How well do first-principles methods describe C24H28N2O4 (C2/c)?

### Volume
| source | value | notes |
|---|---|---|
| r2SCAN+rVV10 | 8.917 Å³/atom | calculated |
| r2SCAN+D3(BJ) | 8.976 Å³/atom | calculated |
| PET-OMAD-S+D3(BJ) (machine-learned potential) | 8.703 Å³/atom | calculated |
| rVV10 | 8.964 Å³/atom | calculated |
| expt. | 9.47 Å³/atom | 173 K, diffraction |